PbSnSSe [C2/m] was studied in PBEsol, where its arithmetic mean of the Voigt and Reuss shear moduli equals 31.98 GPa, its modulus of elasticity (Hill average) equals 80.82 GPa, its νH equals 0.264, its longitudinal sound velocity vl (polycrystalline) equals 3.773 km s⁻¹, its vt (polycrystal) equals 2.138 km s⁻¹ and its elastic Debye temperature θD equals 239.2 K.
Within PBEsol+DMFT, NbTa2W3 [P4/mmm, #123] is found to have a highest long-lived on-site d-electron moment in the paramagnetic (PM) phase of 0.000 μ_B, a largest instantaneous d-shell moment m_inst of 1.703 μ_B and a quasiparticle mass enhancement 1/Z of 1.011.
Within HSE06, HfTiIr2Zn2Ga2 [P-4m2] (remark: doubtful: the gap is so narrow that the bands may be inverted) is found to have a direction-averaged hole mass mh (harmonic mean) of 0.457 mₑ.
Sr3CaO4 [Pm-3m] (+1% uniaxial strain along [001]) was studied in HSE06, where its calculated direct gap Eg,dir equals 4.815 eV, its E_strained − E_unstrained equals 0.684 meV atom⁻¹ and its uniaxial stress (+ tensile, − compressive) equals 1.526 GPa.
Within rSCAN, HfCuRhIn [F-43m] (remark: doubtful: it includes the strain energy of another functional's geometry) is found to have an E_form of -0.51 eV atom⁻¹.
K2GaYO4 [P2/m] was studied in PBEsol (remark: without LO-TO splitting), where its highest phonon wavenumber at q = 0 (without LO–TO splitting) equals 538 cm⁻¹.
Y2TiInN [P4/mmm, #123] (on the lattice of Y2HfInN) was studied in r2SCAN, where its density of states within about 0.2 eV of the Fermi energy equals 0.411 states/eV per atom, its spin polarization near EF equals 29.29 %, its largest atomic spin magnetic moment equals 1.064 μ_B, its direction-averaged ωp equals 2.085 eV, its intraband plasma energy for polarisation parallel to the basal plane equals 1.893 eV and its bare c-axis plasma frequency ωp,c equals 2.424 eV.
Be4CdZn3Te8 [P3m1, #156] was studied in PBEsol+D3(BJ), where its calculated electronic band gap equals 1.41 eV.
Pb3Si5Ge8 [R3m, #160] was studied in PBEsol, where its E_form equals 0.20 eV atom⁻¹.
Within PBEsol, Ca2Pd2CoNiP4 [C222, #21] is found to have a density of states within about 0.2 eV of the Fermi energy of 0.509 states/eV per atom, a spin polarization near EF of -18.19 % and a largest atomic spin magnetic moment of 0.788 μ_B.
Within AM05+U, YIr3B2 [P6/mmm, #191] is found to have an average volume per atom of 13.2 Å^3/atom. In experiments on YIr3B2 (C2/m), the volume is 13.18 Å³/atom (diffraction).
TiMoN [Pmn21, #31] was studied in LDA, where its density of states within about 0.2 eV of the Fermi energy equals 0.543 states/eV per atom.
Within rigid-ion Morse (force field), TiGeO4 [I-4m2, #119] (+1.2% biaxial strain in the (001) plane) is found to have an average volume per atom of 10.9 Å^3/atom.
ordered Sc2In0.5Al0.5 [Amm2, #38] was studied in HSE06, where its density of states within about 0.4 eV of the Fermi energy equals 0.873 states/eV per atom.
Within SCAN, ZnCo3Al2 [P4/mmm, #123] is found to have an average volume per atom of 11.2 Å^3/atom.
MnFeIn2 [P4/mmm, #123] was studied in PBEsol, where its average volume per atom equals 16.2 Å^3/atom.